Cs2SeF2Cl4 [I4/mmm, #139], +0.75% uniaxial deformation along [110]; DD-RSH-CAM; calculated direct band gap 5.220 eV
Li2CaOSe [P4/mmm]; r2SCAN+D4; calculated direct band gap 3.182 eV
Mg4SeTe3 [R3m, #160], (0001) plane strained biaxially by -2.4%; DSH; calculated direct band gap 3.487 eV
InTaSe4 [P2/c, #13], +2% uniaxial deformation along [100]; HSE; calculated direct band gap 0.671 eV
ZrS3 [P21/m, #11], (001) plane strained biaxially by -1.2%; r2SCAN+rVV10; calculated direct band gap 1.413 eV; vs experimental value: unstrained ZrS3 (ZrSe3 type, P21/m): smallest direct gap 2.57 eV (single crystal, E perpendicular to b, optical absorption)
BeHg3S2Se2 [Fmm2, #42], (001) plane strained biaxially by +2%; r2SCANh; calculated direct band gap 1.098 eV; elastic strain energy 3.550 meV atom⁻¹; mean biaxial stress (tension positive) 1.171 GPa
Mg3Zn3S2Te3Se [Cm, #8], +2% uniaxial deformation along [010]; HSE; calculated direct band gap 2.539 eV
SrNiSeO6 [P312, #149]; HSE; calculated direct band gap 3.254 eV; Voigt–Reuss–Hill shear modulus 63.62 GPa; VRH Young's modulus 162.9 GPa; elastic stiffness coefficient c11 275.3 GPa; elastic stiffness coefficient c12 101.1 GPa; elastic stiffness coefficient c13 62.12 GPa
Ca2Ta2O7 [C2/m, #12]; HSE; calculated direct band gap 6.384 eV
PbCl4 [I-42m, #121], under an applied pressure of 1.5 GPa; PBEsol+D3(BJ); calculated direct band gap 0.798 eV
CdTe, +1.12% shear deformation between [001] and [110]; HSE; calculated direct band gap 1.488 eV; vs experimental value: unstrained CdTe (sphalerite, F-43m): band gap 1.5 eV (at Γ)
CsRbLi2Se2 [P4mm], on the lattice of CsRbLi2S2; DD-RSH-CAM; calculated direct band gap 4.209 eV
Zn2SbBr [P-4m2, #115]; HSE; calculated direct band gap 1.788 eV
Sb2S2Se [R-3m], at 4.5 GPa; r2SCAN+rVV10; calculated direct band gap 0.255 eV; vs experimental value: Sb2S2Se (alloy, Pnma): band gap 1.42 eV (film, optical transmission)
3R-MoS2, ε = +3% along [0001], all other strain components zero; HSE06+D3(BJ); calculated direct band gap 2.181 eV
TeP2O6F2 [P-3, #147], (0001) biaxial strain, ε∥ = +1%, ε⊥ = 0; r2SCANh; calculated direct band gap 4.957 eV
Ba2H3Br [P-3m1]; r2SCAN+D4; calculated direct band gap 3.092 eV
tetradymite (Bi2Te2S) [R-3m, #166]; HSE; calculated direct band gap 0.743 eV; vs experimental value: band gap 0.22 eV (polycrystal, from the Seebeck coefficient against temperature)
Ag3HF2 [P-3m1], on the lattice of Na3HF2; HSE (remark: doubtful); calculated direct band gap 2.443 eV
Ba2LaNbO6 [R-3, #148], (0001) plane strained biaxially by +1.6%; HSE; calculated direct band gap 4.652 eV
MgSnO3 [P21/m, #11]; HSE; calculated direct band gap 4.213 eV
MgIn2Se4 [I-42m], -0.8% biaxial strain in the (110) plane; HISS; calculated direct band gap 2.412 eV; elastic strain energy 0.860 meV atom⁻¹; mean biaxial stress (tension positive) -0.610 GPa
NaInS2 [R-3m, #166], lattice parameters set to NaInSe2 values; r2SCAN+D3(BJ); calculated direct band gap 2.173 eV
AlBiO3 [C2/m, #12], (001) plane strained biaxially by +2%; GW (G0W0@r2SCAN); calculated direct band gap 4.778 eV
Y2AlN3 [Immm, #71]; LDA; calculated direct band gap 0.981 eV
Pb5HgSe3Te3 [P3m1]; WC; calculated direct band gap 0.614 eV
RbPtO6Br [P312, #149], lattice parameters set to RbPtO6I values; HSE; calculated direct band gap 2.671 eV
Cs2TlCl3 [Immm], +1.5% biaxial strain in the (001) plane, other dimensions held; SCAN+rVV10; calculated direct band gap 4.415 eV
Ga5AlP4As2 [P3m1, #156], +2% uniaxial deformation along [11-20]; r²SCAN; calculated direct band gap 1.149 eV
MgZn3S2Te2 [Pm]; HSE; calculated direct band gap 1.668 eV
Sc2YGaN4 [C2/m, #12]; GGA-PBEsol; calculated direct band gap 1.096 eV
Al3NP2 [P3m1, #156], under an applied pressure of 10 GPa; SCAN; calculated direct band gap 0.612 eV